* Sc₂In₂AlN₅ (Imm2), neutral N vacancy (VN) (site 1 of 5), 30 atoms per supercell, pure elements as reference: PBEsol formation energy 2.03 eV
* titanium dioxide (anatase), (100) facet, 3.8-Å-thick slab: PBE IP 7.40 eV [measured: TiO2 (anatase, I41/amd): ionisation energy 7.3 eV (valence band maximum relative to vacuum)]
* PtCoOSe (R3m), (112̄0) facet, 6.1-Å-thick slab: PBEsol average distance from each atom to its closest neighbor 1.973 Å, distance between the top and bottom atomic planes of the slab 5.089 Å, smallest interatomic separation 1.790 Å
* La₂GaAl₂As (Imm2), (010) facet, 6.5-Å-thick slab: PBEsol electron work function 3.25 eV
* In2AlBO6 (R32): PBE (remark: doubtful) orientationally averaged effective hole mass (harmonic average) 2.793 m0
* GaB₂N₃ (Imm2), substitutional C on the N site (CN) (3-fold site), 1 out of 15: rSCAN (remark: doubtful: it includes the strain energy of another functional's geometry) substitution energy 3.91 eV
* α-silicon nitride (P31c): rSCAN calculated widest band gap in the vicinity of the Fermi level 5.304 eV, calculated ε(lowest unoccupied) − ε(highest occupied) 5.304 eV [measured: optical gap 5.6 eV (powder, diffuse reflectance edge)]
* HfTi₂Nb₃N₆ (Pmm2): LDA electronic density of states near the Fermi level (within about 0.4 eV) 0.412 states/eV per atom
* TiVSi4 (P2/c): PBE (remark: doubtful: it includes the strain energy of another functional's geometry) ΔE_f -0.49 eV per atom
* NaCl-type hafnium carbide: PBE electronic density of states near the Fermi level (within about 0.4 eV) 0.134 states/eV per atom, isotropic shear modulus μ (Hill approximation) 185.0 GPa, VRH Young's modulus 441.6 GPa, stiffness matrix element C11 512.4 GPa, stiffness matrix element C12 103.8 GPa, stiffness matrix element C44 173.2 GPa [measured: shear modulus 179 GPa (rock salt), Young's modulus 480 GPa (ceramic), C11 500 GPa (B1 NaCl, 298 K), C12 114 GPa (B1 NaCl, 298 K), C44 180 GPa]
* B27 titanium monosilicide, (001) facet, 9.9-Å-thick slab: PBEsol surface energy γ 2.70 J/m²
* HfTiC₂ (P4/mmm), (110) facet, 11.2-Å-thick slab: PBEsol average distance from each atom to its closest neighbor 2.191 Å, distance between the top and bottom atomic planes of the slab 9.072 Å, smallest interatomic separation 2.080 Å
* c-boron nitride: r2SCAN (remark: doubtful: it includes the strain energy of another functional's geometry) ΔE_f -1.36 eV per atom [measured: formation enthalpy -266.9 kJ/mol (powder, 298.15 K, fluorine bomb calorimetry)]
* WMoN₂ (P6₃/mmc): PBEsol electronic density of states near the Fermi level (within about 0.4 eV) 0.371 states/eV per atom
* TaNb₂Cr₃N₆ (P31m): SCAN electronic density of states near the Fermi level (within about 0.4 eV) 0.454 states/eV per atom, spin polarization ratio near the Fermi energy 2.38 %, maximum site-projected spin moment 2.198 Bohr magnetons
* silicon diselenide (SiSe₂) (Fdd2): PBE length of lattice vector a 8.465 Å, unit-cell parameter b 8.466 Å, lattice parameter c 9.209 Å, D_calc 3.744 g/cm3, average distance from each atom to its closest neighbor 2.312 Å, mean interatomic distance between silicon and its 4 nearest neighbouring atoms 2.312 Å [measured: SiSe2 (Ibam): density 3.65 g/cm³]
* ScAlN₂ (P4/mmm), (110) facet, 8.5-Å-thick slab: PBE IP 3.52 eV
* WAu7 (Im-3m): PET-OMat-S (machine-learned potential) atomic volume 17.8 Å^3/atom
* MgZnO2 (P4/mmm), (110) surface, 8.6 Å film: PBE average distance from each atom to its closest neighbor 2.132 Å, distance between the top and bottom atomic planes of the slab 6.560 Å, smallest interatomic separation 2.107 Å
* magnesium manganite (MgMn₂O₄) (I4₁/a), substitutional N on the O site (NO), N doping level: 6.25%: r2SCAN (remark: not the ground state) net μ_spin per cell 31 Bohr magnetons, maximum site-projected spin moment 3.770 Bohr magnetons
* nickel(II) telluride (NiTe) (R3̄m), two-dimensional structure, 2-layer stack: LDA calculated bandgap 0.00 eV
* Ge₂SiC (Pmm2): PBEsol (remark: doubtful: the cell's symmetry or starting geometry may have kept it from a lower structure) electronic density of states near the Fermi level (within about 0.4 eV) 0.219 states/eV per atom
* HfTiSi2 (P21/m), Sc substituting for Hf, under -0.8% of biaxial strain in the (001) plane (on the ordered crystal's own axes), 25% Sc: PBEsol length of lattice vector a 5.057 Å, unit-cell parameter b 3.655 Å, lattice parameter c 6.757 Å, mean distance between the dopant and its 7 nearest neighbours 2.687 Å, volumetric strain based on volume per atom 0.539 %
* Sr₂CaTa₃O₉ (P4/mmm), neutral Ca on the Sr site (CaSr), 30 atoms per supercell, pure elements as reference: PBEsol formation energy 0.51 eV
* arsenic trisulfide (As₂S₃) (C2/m): PBE+D3(BJ) D_calc 3.990 g/cm3, average distance from each atom to its closest neighbor 2.383 Å, length of lattice vector a 12.85 Å, unit-cell parameter b 3.576 Å, lattice parameter c 8.959 Å, angle β between the conventional lattice vectors a and c 95.88 deg [measured: As2S3 (orpiment, P21/c): density 3.49 g/cm³ (specific gravity)]
* Zn₃CdO₄ (P4̄3m): MACE-MPA-0 (machine-learned potential) atomic volume 13.4 Å^3/atom
* NiCu (P6̄m2), (112̄0) facet, 6.2-Å-thick slab: optB88-vdW (remark: doubtful: it includes the strain energy of another functional's geometry) surface energy γ 2.48 J/m²
* anhydrite (calcium sulfate), (100) facet, 3.5-Å-thick slab: PBE0@PBE electron affinity χ 1.24 eV
* zinc oxide (ZnO), substitutional Mg on the Zn site (MgZn), Mg doping level: 5.56%: PBE length of lattice vector a 3.287 Å, lattice parameter c 5.298 Å, mean distance between the dopant and its 4 nearest neighbours 1.986 Å, volumetric strain based on volume per atom -0.119 %
* Al2In2BP5 (Cm): r2SCAN (remark: doubtful: the cell and its end members may not have kept one structure) mixing energy relative to In₄BP₅ and Al₄BP₅ in the Cm structure 7.128 meV atom⁻¹
* MnP-type palladium monosilicide: WC ΔE_f -0.58 eV per atom [measured: formation enthalpy -54 kJ/mol, or -0.28 eV/atom]
* SnGeO₄ (Cmmm): r2SCAN length of lattice vector a 6.437 Å, unit-cell parameter b 6.552 Å, lattice parameter c 3.050 Å, D_calc 6.592 g/cm3, average distance from each atom to its closest neighbor 1.924 Å, mean interatomic distance between germanium and its 6 nearest neighbouring atoms 1.920 Å